First-principles data

compound & symmetry & case & method & remark & highest Γ-point phonon frequency [cm⁻¹] & observed \\
\hline
In3P2Sb & I-4m2 & P = 2 GPa & DFT (r2SCAN) & without LO-TO splitting & 317 & In3P2Sb (alloy, F-43m): highest zone-centre phonon 295 cm⁻¹ (film, room-temperature Raman scattering) \\
Cu4P & I4/m & same cell size and shape as Cu4As & DFT-PBEsol & without LO-TO splitting & 199 & - \\